DFT results

At the r2SCAN level, ScPb2TaO6 (space group P4/mmm) shows a calculated E_gap of 2.45 eV.
According to PBEsol, Ir5Ru7 (space group P3m1) has a crystal density of 16.94 g cm⁻³, a mean NN distance of 2.636 Å, an a-axis lattice constant of 2.709 Å, a c-axis length of 25.73 Å and a mean distance d_avg of the 12 nearest atoms from the Ru site of 2.675 Å.
According to PBEsol, VMnIrNi (space group Pmmm) (on the lattice of VMnIrRh) (remark: doubtful) has a net spin moment of 0.49 μB/atom.
According to HSEsol, AgCo4Ni3 (space group P3m1) (-0.75% biaxial strain in the (0001) plane) (remark: doubtful: the run may have ended in a false, metastable or unconverged electronic or spin state) has a net spin moment of 1.31 μB/atom.
At the r2SCAN+D3(BJ)-ATM level, Mg4La4BiAs3O2 (space group Amm2) shows an E_f of -1.64 eV/atom.
According to PBEsol, MgZn3Hg2Te6 (space group C2) (+1.6% biaxial strain in the (001) plane, other dimensions held) has a hole eff. mass (directional harmonic avg.) of 0.125 m_e, an energy relative to the unstrained structure of 4.389 meV atom⁻¹ and an avg. in-plane stress (+ = tension) of 1.436 GPa.
According to r2SCAN, copper(I) vanadate (Cu3VO4) (space group I-42m) has an E_f of -1.38 eV/atom.
According to EAM (force field), hcp ruthenium (-1.6% biaxial strain in the (0001) plane) has a lowest q = 0 optical phonon frequency ν_opt (minus sign if imaginary) of 145.8 cm-1.
At the rVV10 level, C7H8N4S (space group P21) shows a bulk modulus K of 14 GPa.
At the HSE06 level, ordered Ba0.5Sr0.5PtSn3 (space group Amm2) shows a calculated E_gap of 0.00 eV.
At the LAK level, Ni4BPb (space group P4/mmm) (remark: doubtful: it includes the strain energy of another functional's geometry) shows an E_f of 0.16 eV/atom.
At the r2SCAN level, As4Te3 (space group R-3m) shows an a-axis lattice constant of 3.995 Å, a c-axis length of 40.38 Å, a crystal density of 6.092 g cm⁻³, a mean NN distance of 2.779 Å, a minimum first-shell coordination distance d_min of Te of 2.813 Å and a longest center-to-vertex distance in the Te coordination polyhedron of 2.979 Å.
According to PBEsol, ZrPdCuIn (space group F-43m) has an atomic volume of 16.8 Å3/atom.
According to r2SCAN, SrSi2-type barium disilicide (-1.5% biaxial strain in the (001) plane) (remark: without LO-TO splitting) has a highest-frequency Γ mode without LO–TO splitting of 366 cm-1. Measurements on BaSi2 (orthorhombic, Pnma) find a highest zone-centre phonon of 486 cm⁻¹ (film, Raman microscopy).
According to r2SCAN, Ga6N2P3As (space group Cm) has an average first-shell bond length around the Ga site of 2.134 Å.
At the PBEsol level, AuAlTi2O6 (space group P4/mmm) (remark: without LO-TO splitting) shows a highest-frequency Γ mode without LO–TO splitting of 893 cm-1.